Mn5O8 (space group No. 12) by DFT-PBEsol => volume 10.0 Å³/atom [expt.: volume = 10.42 Å³/atom (diffraction)]
K4ZnP2 (space group No. 166), +1.5% biaxial strain in the (0001) plane by DFT-PBEsol => volume 34.1 Å³/atom [expt.: unstrained K4ZnP2 (R-3m): volume = 34.53 Å³/atom (diffraction)]
Ba2SrTi3O9 (space group No. 8), -1% biaxial strain in the (001) plane by DFT-r2SCAN => volume 12.4 Å³/atom
CuZr (space group No. 166) by PET-OMat-S (machine-learned potential) => volume 18.2 Å³/atom
Rb2Sn2Cl3I3 (space group No. 47) by PET-OMat-S (machine-learned potential) => volume 42.3 Å³/atom
Mo2Nb3N5 (space group No. 166) by DFT-PBE => volume 10.6 Å³/atom
cubic CdF2 by PET-OMAD-S (machine-learned potential) => volume 13.1 Å³/atom [expt.: volume = 13.03 Å³/atom (diffraction)]
pyrochlore Pb2Ta2O7 by DFT-PBE => volume 14.4 Å³/atom
HfWO5 (space group Pmn21), +0.5% biaxial strain in the (010) plane by PET-OMat-S (machine-learned potential) => volume 14.7 Å³/atom
SbBN2 (space group No. 35) by rev-vdW-DF2 => volume 12.7 Å³/atom
TiSn2S5Se (space group No. 156) by MACE-MPA-0+D3(BJ) (machine-learned potential) => volume 21.7 Å³/atom
ScYSi2O7 (space group No. 5) by DFT-PBEsol => volume 12.1 Å³/atom
YCl3 (space group No. 176), -1.6% uniaxial strain along [0001] by DFT-PBEsol => volume 23.1 Å³/atom [expt.: unstrained YCl3 (C2/m): volume = 31.05 Å³/atom (diffraction)]
WSeTe (space group No. 187) by optB88-vdW => volume 24.2 Å³/atom
Sr2TiHfO6 (space group No. 123), at 1.5 GPa by DFT-PBE => volume 13.1 Å³/atom
Ru4Ir (space group Cm), -1.5% uniaxial strain along [010] by DFT-PBEsol => volume 13.4 Å³/atom
Li2Ga5 (space group P4/mbm) by PET-OMAD-S (machine-learned potential) => volume 16.1 Å³/atom
Li4HgGeO4 (space group No. 12) by DFT-PBE => volume 11.4 Å³/atom
Sc4InN5 (space group No. 139) by BLYP => volume 12.2 Å³/atom
3R-WS2 (space group No. 160), -0.75% biaxial strain in the (0001) plane by r²SCAN+D3(BJ) => volume 17.8 Å³/atom [expt.: unstrained WS2 (R3m): volume = 17.74 Å³/atom (diffraction)]
CaFe2Te4 (space group No. 74) by DFT-PBE => volume 28.3 Å³/atom
TaNb4N5 (space group No. 38), +0.75% biaxial strain in the (001) plane by PET-OMat-S (machine-learned potential) => volume 11.2 Å³/atom
rutile NbO2 (space group No. 136) by MACE-MPA-0 (machine-learned potential) => volume 12.2 Å³/atom [expt.: NbO2 (I41/a): volume = 11.68 Å³/atom (diffraction)]
SnPb3Ge4 (space group No. 25) by MACE-MPA-0 (machine-learned potential) => volume 31.2 Å³/atom